olivine lithium nickel phosphate was studied in r2SCAN+D3, where its volume equals 9.6 Å3/atom. Measurements on it find a volume of 9.81 Å³/atom (diffraction).
monoclinic NaO₄V₂ (space group C2/c) was studied in AM05, where its calculated band gap equals 0.00 eV.
monoclinic AsSe₂Tl (space group P2₁/c) was studied in B3LYP (remark: it relaxed far from the starting structure), where its ΔHf equals -0.30 eV per atom.
Within HISS, monoclinic nickel hexathiohypodiphosphate (space group C2/m) (at the r2SCAN+rVV10 geometry) is found to have a calculated band gap of 3.63 eV. Measurements on it find a band gap of 1.6 eV (monoclinic, approximate).
RbSc(SeO3)2 (space group P63mc) was studied in PBE, where its unit cell dimension a equals 5.677 Å and its length of lattice vector c equals 12.787 Å. In the lab, it shows a = 5.593, c = 12.233 Å (298 K, diffraction).
Within r2SCAN+rVV10, wurtzite InN (space group P63mc) (remark: without LO-TO splitting) is found to have a highest optical phonon frequency at Γ of 579 cm^-1. In the lab, InN (F-43m) shows a highest zone-centre phonon of 457 cm⁻¹ (film, Raman scattering).
Within revPBE, rhombohedral chromic bromide (space group R3̄) (remark: it relaxed far from the starting structure) is found to have a NAC-corrected ω_max at Γ of 286 cm^-1.
Within PBE+D3, NaCl-type neodymium(III) nitride is found to have a unit cell dimension a of 5.129 Å. In the lab, it shows a = 5.15 Å (NaCl type).
Within PBE0, tetragonal terbium(III) phosphate (remark: 4f levels left out) is found to have a calculated smallest valence-to-conduction band separation at the same k-point of 8.73 eV.
orthorhombic dysprosium ferrite (space group Pnma) was studied in revPBE+D3 (remark: 4f moments left out), where its spin magnetic moment μS on the iron atom equals 3.54 μ_B.
Bi3(TeO6)(BO3) (space group P63) was studied in MS2, where its unit cell dimension a equals 8.800 Å and its length of lattice vector c equals 5.828 Å. Measurements on it find a = 8.751, c = 5.898 Å (293 K, diffraction).
hcp Hf (space group P63/mmc) was studied in RPBE, where its incompressibility equals 102 GPa. Experiment gives it a bulk modulus of 108.5 GPa (polycrystal average from elastic constants).
Within r2SCAN+D3, monoclinic indium trichloride (space group C2/m) is found to have a volume of 26.6 Å3/atom.
Within r2SCAN, Heusler Ru₂SiV is found to have a cohesive energy per atom of 6.13 eV per atom.
Within r2SCAN0, β-gallium monosulfide (space group P6₃/mmc) is found to have a G_iso of 17.5 GPa, an orientation-averaged Young's modulus of 43.0 GPa, an effective isotropic Poisson ratio of 0.229, an elastic stiffness coefficient c11 of 124 GPa, an elastic stiffness coefficient c12 of 31.3 GPa and an elastic stiffness coefficient c13 of 4.7 GPa. As measured, it has a C11 of 155 GPa (β, neutron scattering), a C12 of 33 GPa and a C13 of 14.3 GPa (single crystal).
orthorhombic CsCuS₃Zr (space group Cmcm) was studied in HSE06+D3, where its calculated band gap equals 1.48 eV. Measurements on CsCuS3Zr (Cmcm) find a band gap of 1.42 eV (diffuse reflectance).
Within optB88-vdW, beta-Ge3N4 (space group P63/m) is found to have a unit cell dimension a of 8.113 Å and a length of lattice vector c of 3.109 Å. Measurements on it find a = 8.038, c = 3.074 Å (β).
rhombohedral CrO₂Pd (space group R3̄m) was studied in revPBE+D3, where its ΔHf equals -1.26 eV per atom.
Within PBE+D3, beta-AuTi₃ is found to have a total magnetic moment per atom of 0.00 μ_B/atom.
tetragonal AlGeNd (space group I4₁md) was studied in rVV10, where its unit cell dimension a equals 4.304 Å and its length of lattice vector c equals 14.794 Å. Measurements on it find a = 4.231, c = 14.636 Å (tetragonal LaPtSi type, 173 K, single crystal x-ray diffraction).
Within PBE0, orthorhombic bismuthyl iodate (space group Pca2₁) is found to have a volume of 15.2 Å3/atom. Measurements on it find a volume of 14.96 Å³/atom (296 K, diffraction).
Within rev-vdW-DF2, hcp Cd (space group P63/mmc) is found to have a unit cell dimension a of 2.994 Å and a length of lattice vector c of 5.627 Å. In experiments on it, a = 2.979, c = 5.619 Å (hexagonal).
NaCeP2Se6 (space group P21/c) was studied in SCAN, where its calculated smallest valence-to-conduction band separation at the same k-point equals 0.76 eV.
triclinic cupric tungstate was studied in vdW-DF2, where its G_iso equals 44.3 GPa, its orientation-averaged Young's modulus equals 113 GPa, its effective isotropic Poisson ratio equals 0.280, its elastic stiffness coefficient c11 equals 144 GPa, its elastic stiffness coefficient c12 equals 80.7 GPa and its elastic stiffness coefficient c13 equals 78.5 GPa.
Within revTPSS, AlC₃Nb₄ MAX phase is found to have a unit cell dimension a of 3.131 Å and a length of lattice vector c of 24.235 Å. Experimentally, AlC3Nb4 (P63/mmc) has a = 3.13, c = 24.121 Å (powder, X-ray diffraction).
Within LDA, Cs2AgF4 (space group Cmce) is found to have a spin magnetic moment μS on the silver atom of 0.00 μ_B.
orthorhombic lithium indium disulfide (space group Pna2₁) was studied in MS2, where its calculated smallest valence-to-conduction band separation at the same k-point equals 2.66 eV. When LiInS2 (Pna21) is measured, the band gap is 3.59 eV (298 K).
Within LDA, cubanite (CuFe₂S₃) (space group Pnma) (remark: it relaxed far from the starting structure) is found to have a unit cell dimension a of 5.786 Å, a cell parameter along the b axis of 9.476 Å and a length of lattice vector c of 6.209 Å. In the lab, CuFe2S3 (Pnma) shows a = 6.226, b = 11.102, c = 6.455 Å (diffraction, on the paper's own axes).
Within PBE+D3, hexagonal beryllium (space group P6₃/mmc) is found to have a volume of 7.4 Å3/atom. Experiment gives it a volume of 8.11 Å³/atom (diffraction).
Within PBE, Heusler Ru2MnGa (space group Fm-3m) is found to have a ΔHf of -0.24 eV per atom.
Within HSEsol, sulvanite-type copper niobium selenide is found to have a calculated band gap of 2.21 eV. As measured, it has a band gap of 2.14 eV (powder, optical absorption).
layered perovskite strontium pyroniobate (space group Cmc2₁) was studied in PBE0, where its ΔHf equals -3.06 eV per atom.